Calculated properties

DFT (PBEsol) gives rock salt VC (Fm-3m) a volume of 9 A^3/atom. Measurements on it find a volume of 9.14 Å³/atom (diffraction). DFT (r2SCAN) gives HCoSe2 (Cmcm) (at 2.5 GPa) a volume of 16 A^3/atom. DFT (PBE) gives Mg3ZnO4 (Pm-3m) (+1% uniaxial strain parallel to [110]) a frequency of the lowest Γ-point optical mode (negative values denote imaginary frequencies) of 174.2 cm⁻¹, a mean clamped-ion dielectric constant of 3.738 and a polarization-averaged long-wavelength refractive index of 1.933. MACE-MPA-0 (machine-learned potential) predicts that InGa5As2N8 (P-42m) has a volume of 13 A^3/atom. SevenNet-0 (machine-learned potential) gives ScYN2 (P3m1) a bulk modulus K of 125 GPa. GFN1-xTB (tight binding) predicts that TiNbS4 (Cmmm) has a volume of 19 A^3/atom. BLYP predicts that PdNi (R-3m) has a mean density of states in a window of roughly ±0.2 eV centred on E_F of 1.532 states/eV per atom, a Fermi-surface average of v_F of 2.944 10⁵ m/s, a spin polarisation in the vicinity of the Fermi level of -79.16 % and a maximum atom-resolved spin moment of 0.794 μ_B. PET-OMat-S (machine-learned potential) predicts that CuPt-ordered Ga2PAs (R3m) has a Hill shear modulus of 42.57 GPa, an E_VRH of 105.0 GPa, a single-crystal elastic constant C11 of 128.7 GPa, a single-crystal elastic constant C12 of 37.51 GPa, a single-crystal elastic constant C13 of 29.51 GPa and a single-crystal elastic constant C33 of 140.5 GPa. DFT (PBEsol) gives Ga3V3N8 (P-6) a unit cell dimension a of 8.138 angstrom, a length of lattice vector c of 3.134 angstrom, a density of 4.379 g cm⁻³, a mean nearest-neighbor separation of 1.790 angstrom, a shortest Ga–neighbor distance in the first coordination shell of 1.834 angstrom and a longest Ga–neighbour distance in the first coordination sphere of 1.988 angstrom. DFT (r2SCAN) predicts that Hf2ZrNbO8 (P-4m2) (-1.5% uniaxial strain parallel to [110]) has a strain energy E_s of 3.356 meV/atom and a uniaxial stress (tension positive) of -6.349 GPa. DFT (r2SCAN) predicts that zinc blende ZnSe has a volume of 23 A^3/atom. In experiments on it, the volume is 22.55 Å³/atom (diffraction). r2SCAN+D4 predicts that In2Al3P2As3 (R3m) has a calculated direct band gap of 1.415 eV.